Computed values

We ran GW (G₀W₀@LDA) on NaCl-type CsF and found that its calculated direct gap Eg,dir is 8.823 eV.

When LaHg₂ (P6/mmm, no. 191) is calculated with GGA-PBE, the a-axis lattice constant is 5.092 angstrom, the c-axis length is 3.616 angstrom, the crystallographic density Dx is 11.04 g/cc and the mean nearest-neighbour (NN) spacing is 3.110 angstrom. In experiments on it, a = 4.958, c = 3.64 Å (AlB2 type).

We ran optB88-vdW on HgSiNBi (P3m1, no. 156) and found that its B0 is 50 GPa.

When hexagonal HfB₂ (pressure: 16 GPa) is calculated with GGA-PBE, the cell volume per atom is 9.3 A^3/atom. In the lab, HfB2 (P6/mmm) at ambient pressure shows a volume of 9.90 Å³/atom (diffraction).